{"compound": "Sc2ON", "space_group": "R-3m", "method": "anisotropic Eliashberg theory in PBEsol", "superconducting temperature by anisotropic Eliashberg theory [K]": 0.2}
{"compound": "NbS2Br2", "space_group": "C2/m", "method": "r²SCAN+D4", "volume [Å³/atom]": 24.8}
{"compound": "Nb2AlN", "space_group": "P63/mmc, No. 194", "method": "r2SCAN", "volume [Å³/atom]": 13.9}
{"compound": "Ca2CuH6", "space_group": "I4/mmm, No. 139", "method": "r2SCAN", "density [g/cm³]": 2.94, "cohesive energy [eV/atom]": 2.88, "states at Fermi level [per eV per atom]": 0.103}
{"compound": "CsRbSeO3", "space_group": "P-3m1", "method": "r2SCAN", "volume [Å³/atom]": 22.7}
{"compound": "Hf3HF11", "space_group": "P1, No. 1", "method": "r2SCAN", "calculated band gap [eV]": 3.72}
{"compound": "Ba3Th3Sb2As4", "space_group": "P-3m1, No. 164", "method": "r²SCAN+rVV10", "formation energy [eV/atom]": -1.47}
{"compound": "Cs3ScGe3Cl12", "space_group": "R3m", "method": "r²SCAN+rVV10", "calculated least direct gap [eV]": 2.72}
{"compound": "Li3AuTe2", "space_group": "Pn-3m, No. 224", "method": "HSE06", "calculated band gap [eV]": 0.00}
{"compound": "LaAu3In4", "space_group": "P4/mmm, No. 123", "method": "r2SCAN", "lowest optical vibration [cm⁻¹]": 31, "highest vibration at Γ, without the longitudinal shift [cm⁻¹]": 157, "frequency of La in step with its own copies [cm⁻¹]": 64}
{"compound": "LiTa2S4", "space_group": "P-3m1, No. 164", "method": "r²SCAN+rVV10", "volume [Å³/atom]": 17.2}
{"compound": "Sr4YbS5", "space_group": "I4/m, No. 87", "method": "r2SCAN", "formation energy [eV/atom]": -2.44}
{"compound": "wurtzite boron phosphide", "method": "an independent-particle absorption spectrum (r²SCAN, shifted to HSE06's gap)", "electronic permittivity by independent particles": 8.01, "long-wave birefringence by independent particles": 0.066, "long-wave refractive index by independent particles": 2.83, "spread of the onset of absorption between polarisations [eV]": 0.44, "calculated height of the onset of absorption above the band gap [eV]": 2.13, "experiment": "BP (F-43m): refractive index 3.34 (at 458 nm, 298 K, Brewster angle); BP (zinc-blende, F-43m): electronic permittivity 8.2"}
{"compound": "CsBiGe2O6", "space_group": "Pm, No. 6", "method": "r2SCAN", "volume [Å³/atom]": 17.6}
{"compound": "Rb2HgO2", "space_group": "I4/mmm", "method": "r2SCAN", "change of the mean refractive index with pressure [10⁻³ per GPa]": 16.47, "largest stress-optic coefficient [per TPa]": 10.35, "largest acousto-optic figure of merit for longitudinal sound [10⁻¹⁵ s³/kg]": 11.16, "largest Brillouin figure n⁷p²/ρv [10⁻⁹ m² s/kg]": 169.4}
{"compound": "Na3BN2", "space_group": "Immm", "method": "r2SCAN", "formation energy [eV/atom]": -0.55}
{"compound": "CLYC (CLYC)", "method": "r²SCAN+rVV10", "volume [Å³/atom]": 28.0, "experiment": "volume 28.82 Å³/atom (diffraction)"}
{"compound": "cubic cesium potassium antimonide", "system": "start: r²SCAN", "method": "GW (G₀W₀@r²SCAN)", "calculated band gap [eV]": 2.23, "experiment": "band gap 1.0 eV (cubic, AlCu2Mn type, p-type)"}
{"compound": "ZnBe4S5", "space_group": "P21, No. 4", "method": "strained cells' stresses (r²SCAN)", "longitudinal modulus, as AMSET was given it [GPa]": 173}
{"compound": "LiPd2Ga3", "space_group": "P-3m1, No. 164", "method": "r2SCAN", "density [g/cm³]": 8.23, "energy above competing phases [meV/atom]": 40, "cohesive energy [eV/atom]": 3.58, "states at Fermi level [per eV per atom]": 0.22}
{"compound": "InGaHfS5", "space_group": "R3m, No. 160", "method": "r²SCAN+rVV10", "volume [Å³/atom]": 22.3}
{"compound": "ZrOs", "space_group": "Pm-3m, No. 221", "method": "r2SCAN", "magnetic moment [μB/atom]": 0.00}
{"compound": "La2SI", "space_group": "R-3m, No. 166", "method": "anisotropic Eliashberg theory in PBEsol", "superconducting temperature by anisotropic Eliashberg theory [K]": 1.0}
{"compound": "Rb2UZrO6", "space_group": "P4mm, No. 99", "method": "r2SCAN", "static dielectric constant": 25.2}
{"compound": "ZrSn2S6", "space_group": "P-31m, No. 162", "method": "r2SCAN", "volume [Å³/atom]": 24.8}
{"compound": "BeAs", "space_group": "I-4m2, No. 119", "method": "r2SCAN", "formation energy [eV/atom]": -0.18}
{"compound": "Zr3Re3Si2B", "space_group": "P-62m, No. 189", "method": "PBEsol", "formation energy [eV/atom]": -0.73}
{"compound": "lithium disilicate (Li2Si2O5)", "space_group": "Ccc2, No. 37", "method": "r2SCAN", "remark": "with a line 95% as strong at 1016 cm⁻¹", "strongest infrared line between 770 and 1250 cm⁻¹ [cm⁻¹]": 934}
{"compound": "LaInO2", "space_group": "P-3m1, No. 164", "method": "r2SCAN", "formation energy [eV/atom]": -2.48}
{"compound": "HfSiO4", "space_group": "I41/amd", "system": "gap: G0W0", "method": "the Bethe-Salpeter equation (on r²SCAN's bands)", "binding energy of the lowest singlet exciton by the Bethe-Salpeter equation [eV]": 1.186, "separation of the lowest singlet from the first that isn't dark [meV]": 0.000, "height of the lowest singlet exciton above the lowest triplet [meV]": 127.2}
{"compound": "NiIr5", "space_group": "P-6m2, No. 187", "method": "r²SCAN+rVV10", "energy above competing phases [meV/atom]": 45, "states at Fermi level [per eV per atom]": 0.89}
{"compound": "rhombohedral barium titanate", "method": "PBEsol", "largest longitudinal piezoelectric stress coefficient [C/m²]": 7.48, "largest longitudinal piezoelectric strain coefficient [pC/N]": 151.3, "largest longitudinal piezoelectric voltage coefficient [mV m/N]": 90.2, "largest piezoelectric shear coefficient [pC/N]": 302.3, "hydrostatic piezoelectric coefficient [pC/N]": 27.1, "largest coupling of a longitudinal thickness vibration [%]": 43.3}